r2SCAN+U run on CaNiO3 [R-3] finished: mean atomic volume = 11.2 Å^3/atom
PBE run on Lu4O4SeS [P2/c] finished: mean atomic volume = 16.1 Å^3/atom
PBE run on tetragonal Ta3B2 (tantalum boride) [P4/mbm] finished: mean atomic volume = 12.7 Å^3/atom
HSE06 run on SrHfO3 [R-3c] finished: mean atomic volume = 13.7 Å^3/atom
r2SCAN+rVV10 run on trigonal Cu3PdTe2I3 [P3m1] finished: mean atomic volume = 26.6 Å^3/atom
PBE run on Ba3SiO4I2 [P-1] finished: mean atomic volume = 27.4 Å^3/atom
optB86b-vdW run on triclinic ordered Te4I0.5Br0.5 [P1] finished: mean atomic volume = 36.0 Å^3/atom
r2SCAN+rVV10 run on tetragonal BaSrSb (barium strontium antimonide) [I4/mmm] finished: mean atomic volume = 40.2 Å^3/atom
r2SCAN run on hexagonal WC [P-6m2], no spin finished: mean atomic volume = 10.4 Å^3/atom; vs lab value: WC (P-6m2): volume 10.38 Å³/atom (300 K, diffraction)
r2SCAN+rVV10 run on Bi2Se2S [Pnma] finished: mean atomic volume = 27.6 Å^3/atom
r2SCAN run on orthorhombic LiMg2AlS4 (lithium magnesium aluminum sulfide) [Pmn2_1] finished: mean atomic volume = 21.3 Å^3/atom
r2SCAN run on orthorhombic intermetallic YCoNi [Imma] finished: mean atomic volume = 15.3 Å^3/atom
r2SCAN run on tetragonal YRuP (yttrium ruthenium phosphide) [P4/nmm] finished: mean atomic volume = 18.0 Å^3/atom
r2SCAN+rVV10 run on Cs3CoCl5 [I4/mcm] finished: mean atomic volume = 33.0 Å^3/atom; vs lab value: volume 33.17 Å³/atom (10 K, diffraction)
r2SCANh run on Li3As [Fm-3m] finished: mean atomic volume = 14.2 Å^3/atom; vs lab value: Li3As (P63/mmc): volume 16.27 Å³/atom (diffraction)
r2SCANh run on orthorhombic Li3Al3Se4S2 [Pna2_1] finished: mean atomic volume = 22.1 Å^3/atom
r2SCAN+U run on rhombohedral BaMn2O5 (barium manganese oxide) [R-3m] finished: mean atomic volume = 12.7 Å^3/atom
r2SCAN+rVV10 run on cubic Be4SeF6 [F-43m] finished: mean atomic volume = 15.8 Å^3/atom
r2SCAN+U+rVV10 run on trigonal MnTi2Br6 (manganese titanium bromide) [P-31m] finished: mean atomic volume = 27.1 Å^3/atom
r2SCAN+U+rVV10 run on cubic Ti2O3 (titanium oxide) [I2_13] finished: mean atomic volume = 10.9 Å^3/atom; vs lab value: Ti2O3 (R-3c): volume 10.53 Å³/atom (diffraction)
HSEsol run on tetragonal intermetallic CsKMg2Bi2 [P4/nmm] finished: mean atomic volume = 35.0 Å^3/atom
r2SCAN run on chalcopyrite AgAlS2 [I-42d] finished: mean atomic volume = 21.2 Å^3/atom; vs lab value: volume 20.80 Å³/atom (diffraction)
r2SCAN+rVV10 run on trigonal MgCd2S3 (magnesium cadmium sulfide) [P-3m1] finished: mean atomic volume = 19.2 Å^3/atom
r2SCAN run on tetragonal Li7TlBi2Te (lithium thallium bismuth telluride) [I4mm] finished: mean atomic volume = 21.9 Å^3/atom